DFT results

GGA-PBEsol run on La3FeAl2O9 (Cmmm) finished: unit cell dimension a = 5.361 Å, length of lattice vector b = 16.09 Å, length of lattice vector c = 3.763 Å, mass per unit volume = 6.862 g/cm³, mean distance to the closest neighbouring atom = 2.040 Å, shortest Fe–neighbor distance in the first coordination shell = 1.881 Å
r²SCAN run on Mo5B2Si (I4/mcm), at 10 GPa finished: unit cell dimension a = 5.968 Å, length of lattice vector c = 10.96 Å, mass per unit volume = 9.005 g/cm³, mean distance to the closest neighbouring atom = 2.275 Å, shortest Si–neighbor distance in the first coordination shell = 2.538 Å, d_max from Si to its first coordination shell = 2.741 Å; vs measured: Mo5B2Si (Cr5B3 type (D8l), I4/mcm) at ambient pressure: a = 6.01, c = 11.03 Å; Mo5B2Si (T2, tetragonal D8, I4/mcm) at ambient pressure: density = 8.8 g/cm³
GGA-PBEsol run on rhombohedral bismuth (R-3m), -0.75% (0001) biaxial strain finished: unit cell dimension a = 4.490 Å, length of lattice vector c = 11.73 Å, mass per unit volume = 10.17 g/cm³, mean distance to the closest neighbouring atom = 3.069 Å, shortest Bi–neighbor distance in the first coordination shell = 3.069 Å, d_max from Bi to its first coordination shell = 3.443 Å; vs measured: unstrained Bi (native bismuth, R-3m): density = 9.8 g/cm³; unstrained Bi (α, rhombohedral, R-3m): a = 4.55, c = 11.862 Å (hexagonal axes)
PBE+D3(BJ) run on ordered MoS1.75Se0.25 (P3m1) finished: unit cell dimension a = 3.163 Å, length of lattice vector c = 24.30 Å, mass per unit volume = 5.418 g/cm³, mean distance to the closest neighbouring atom = 2.410 Å, shortest Mo–neighbor distance in the first coordination shell = 2.393 Å, d_max from Mo to its first coordination shell = 2.515 Å
GGA-PBEsol run on CuAu-type NaBi finished: unit cell dimension a = 3.399 Å, length of lattice vector c = 4.812 Å, mass per unit volume = 6.928 g/cm³, mean distance to the closest neighbouring atom = 3.399 Å; vs measured: a = 4.9 Å (L1_0, face-centred tetragonal cell), density = 6.65 g/cm³ (X-ray)
GGA-PBEsol run on Sn2HfTiO6 (I4mm), P = 4 GPa finished: unit cell dimension a = 5.567 Å, length of lattice vector c = 8.249 Å, mass per unit volume = 7.273 g/cm³, mean distance to the closest neighbouring atom = 2.007 Å, shortest O–neighbor distance in the first coordination shell = 1.798 Å, d_max from O to its first coordination shell = 2.058 Å
DFT-LDA run on Sn2CGe (R3m), +0.75% (0001) biaxial strain finished: unit cell dimension a = 3.900 Å, length of lattice vector c = 19.62 Å, mass per unit volume = 6.209 g/cm³, mean distance to the closest neighbouring atom = 2.305 Å, shortest Ge–neighbor distance in the first coordination shell = 2.523 Å, d_max from Ge to its first coordination shell = 2.613 Å
GGA-PBE run on 4H-silicon carbide, -1.5% (0001) biaxial strain finished: unit cell dimension a = 3.048 Å, length of lattice vector c = 10.16 Å, mass per unit volume = 3.260 g/cm³, mean distance to the closest neighbouring atom = 1.873 Å, shortest C–neighbor distance in the first coordination shell = 1.872 Å, d_max from C to its first coordination shell = 1.900 Å; vs measured: unstrained SiC (4-layer polytype, P63mc): density = 3.21 g/cm³ (ceramic, sintered, mixed 4H/6H, powder with 0.6 wt% O); unstrained SiC (4H, P63mc): a = 3.081, c = 10.085 Å
GGA-PBE run on Sc2GeSiO7 (Cm), P = 4 GPa finished: unit cell dimension a = 6.502 Å, length of lattice vector b = 8.605 Å, length of lattice vector c = 4.824 Å, mass per unit volume = 3.811 g/cm³, mean distance to the closest neighbouring atom = 1.755 Å, shortest O–neighbor distance in the first coordination shell = 1.610 Å
PBE+D3(BJ) run on SnSSe (P-3m1) finished: unit cell dimension a = 3.754 Å, length of lattice vector c = 11.81 Å, mass per unit volume = 5.295 g/cm³, mean distance to the closest neighbouring atom = 2.642 Å; vs measured: a = 3.708 Å (hexagonal, single crystal, first of two samples)
GGA-PBE run on Fe3PtPdNi (Amm2), uniaxial strain ∥ [100]: +0.8% finished: unit cell dimension a = 2.696 Å, length of lattice vector b = 7.347 Å, length of lattice vector c = 15.96 Å, mass per unit volume = 11.09 g/cm³, mean distance to the closest neighbouring atom = 2.578 Å, shortest Fe–neighbor distance in the first coordination shell = 2.529 Å
GGA-PBEsol run on bismuth oxyselenide (I4/mmm), +0.8% (001) biaxial strain finished: unit cell dimension a = 3.905 Å, length of lattice vector c = 12.08 Å, mass per unit volume = 9.538 g/cm³, mean distance to the closest neighbouring atom = 2.512 Å, shortest Bi–neighbor distance in the first coordination shell = 2.321 Å, d_max from Bi to its first coordination shell = 2.321 Å; vs measured: unstrained Bi2O2Se (body-centred tetragonal layered, I4/mmm): a = 3.89 Å (X-ray diffraction)
GGA-PBEsol run on VTiCN (R3m) finished: unit cell dimension a = 2.945 Å, length of lattice vector c = 14.50 Å, mass per unit volume = 5.709 g/cm³, mean distance to the closest neighbouring atom = 2.071 Å, shortest Ti–neighbor distance in the first coordination shell = 2.097 Å, d_max from Ti to its first coordination shell = 2.110 Å
GGA-PBEsol run on Hf4Zr3Sn (Pmm2), uniaxial strain ∥ [010]: -1% finished: unit cell dimension a = 3.205 Å, length of lattice vector b = 9.966 Å, length of lattice vector c = 5.428 Å, mass per unit volume = 10.60 g/cm³, mean distance to the closest neighbouring atom = 3.064 Å, shortest Hf–neighbor distance in the first coordination shell = 3.035 Å
GGA-PBEsol run on Cs4PF (Pmn21), +1.5% (001) biaxial strain finished: unit cell dimension a = 5.762 Å, length of lattice vector b = 8.805 Å, length of lattice vector c = 10.60 Å, mass per unit volume = 3.591 g/cm³, mean distance to the closest neighbouring atom = 3.044 Å, shortest P–neighbor distance in the first coordination shell = 3.452 Å
GGA-PBE run on hafnium germanate (P2/c) (remark: doubtful) finished: unit cell dimension a = 4.807 Å, length of lattice vector b = 5.325 Å, β (conventional cell) = 96.73 deg
PBE+D3(BJ) run on NbWSe3Te (P3m1), +1.5% (0001) biaxial strain finished: unit cell dimension a = 3.437 Å, length of lattice vector c = 12.90 Å, mass per unit volume = 8.066 g/cm³, mean distance to the closest neighbouring atom = 2.604 Å, shortest Nb–neighbor distance in the first coordination shell = 2.573 Å, d_max from Nb to its first coordination shell = 2.777 Å
rVV10 run on WMo3O12 (Pm), -1.2% biaxial strain in the (001) plane finished: unit cell dimension a = 3.860 Å, length of lattice vector b = 3.686 Å, mass per unit volume = 5.369 g/cm³, mean distance to the closest neighbouring atom = 1.782 Å, shortest Mo–neighbor distance in the first coordination shell = 1.688 Å, d_max from Mo to its first coordination shell = 2.119 Å
GGA-PBEsol run on KSb2 (Fd-3m) finished: unit cell dimension a = 9.104 Å, mass per unit volume = 4.976 g/cm³, mean distance to the closest neighbouring atom = 3.404 Å
GGA-PBE run on ordered PtGe0.5Si0.5 (Pmn21) finished: unit cell dimension a = 3.653 Å, length of lattice vector b = 5.798 Å, length of lattice vector c = 6.092 Å, mass per unit volume = 12.63 g/cm³, mean distance to the closest neighbouring atom = 2.483 Å, shortest Ge–neighbor distance in the first coordination shell = 2.523 Å
GGA-PBEsol run on ordered Cd0.5Zn0.5S (Cm), uniaxial strain ∥ [001]: -0.5% finished: unit cell dimension a = 13.09 Å, length of lattice vector b = 3.934 Å, length of lattice vector c = 6.845 Å, mass per unit volume = 4.627 g/cm³, mean distance to the closest neighbouring atom = 2.368 Å, shortest S–neighbor distance in the first coordination shell = 2.312 Å
PBE+D3(BJ) run on AlNbN2Br2 (Pm), -0.5% (100) biaxial strain finished: unit cell dimension a = 5.637 Å, length of lattice vector b = 3.244 Å, length of lattice vector c = 5.634 Å, mass per unit volume = 4.968 g/cm³, mean distance to the closest neighbouring atom = 2.183 Å, shortest N–neighbor distance in the first coordination shell = 1.913 Å
r²SCAN run on GaAlNAs (Pmm2), uniaxial strain ∥ [100]: -0.75% finished: unit cell dimension a = 3.512 Å, length of lattice vector b = 3.620 Å, length of lattice vector c = 5.034 Å, mass per unit volume = 4.817 g/cm³, mean distance to the closest neighbouring atom = 2.093 Å, shortest As–neighbor distance in the first coordination shell = 2.349 Å
DFT-LDA run on arsenic triselenide, atomically thin sheet, +1.2% uniaxial strain along the shortest lattice vector finished: unit cell dimension a = 3.732 Å, length of lattice vector b = 9.197 Å, mean distance to the closest neighbouring atom = 2.505 Å, thickness between the outermost atoms = 5.628 Å, shortest Se–neighbor distance in the first coordination shell = 2.421 Å, d_max from Se to its first coordination shell = 2.974 Å
rev-vdW-DF2 run on Ge2SbGaTe5 (P3m1), +0.8% (0001) biaxial strain finished: unit cell dimension a = 4.228 Å, length of lattice vector c = 16.61 Å, mass per unit volume = 6.292 g/cm³, mean distance to the closest neighbouring atom = 2.936 Å, shortest Sb–neighbor distance in the first coordination shell = 3.009 Å, d_max from Sb to its first coordination shell = 3.194 Å
GGA-PBEsol run on TaSi3C4 (P3m1) finished: unit cell dimension a = 3.138 Å, length of lattice vector c = 21.14 Å, mass per unit volume = 5.770 g/cm³, mean distance to the closest neighbouring atom = 1.928 Å
GGA-PBEsol run on wurtzite InAs (P63mc) finished: unit cell dimension a = 4.297 Å, length of lattice vector c = 7.061 Å, mass per unit volume = 5.580 g/cm³, mean distance to the closest neighbouring atom = 2.635 Å; vs measured: a = 4.274 Å (wurtzite); InAs (zincblende, F-43m): density = 5.667 g/cm³
DFT-LDA run on Pb2ZrSnO6 (R3m), at 7.5 GPa finished: unit cell dimension a = 5.699 Å, length of lattice vector c = 14.07 Å, mass per unit volume = 9.063 g/cm³, mean distance to the closest neighbouring atom = 2.087 Å, shortest Pb–neighbor distance in the first coordination shell = 2.443 Å, d_max from Pb to its first coordination shell = 2.478 Å
GGA-PBEsol run on zinc-blende indium nitride finished: unit cell dimension a = 4.980 Å, mass per unit volume = 6.930 g/cm³, mean distance to the closest neighbouring atom = 2.156 Å, shortest N–neighbor distance in the first coordination shell = 2.156 Å, d_max from N to its first coordination shell = 2.156 Å; vs measured: a = 4.98 Å (3C, 298 K), density = 6.97 g/cm³ (cubic, X-ray)
GGA-PBEsol run on HfCrSb2 (P-3m1), +1% (0001) biaxial strain finished: unit cell dimension a = 4.033 Å, length of lattice vector c = 6.181 Å, mass per unit volume = 9.040 g/cm³, mean distance to the closest neighbouring atom = 2.747 Å, shortest Hf–neighbor distance in the first coordination shell = 2.902 Å, d_max from Hf to its first coordination shell = 3.090 Å
r²SCAN run on Hf2ZrTiO8 (Pmm2), at 1.5 GPa finished: unit cell dimension a = 3.521 Å, length of lattice vector b = 7.056 Å, length of lattice vector c = 5.180 Å, mass per unit volume = 8.051 g/cm³, mean distance to the closest neighbouring atom = 1.991 Å, shortest Ti–neighbor distance in the first coordination shell = 1.921 Å
GGA-PBE run on In3PAs2 (P3m1) finished: unit cell dimension a = 4.323 Å, length of lattice vector c = 10.59 Å, mass per unit volume = 5.087 g/cm³, mean distance to the closest neighbouring atom = 2.630 Å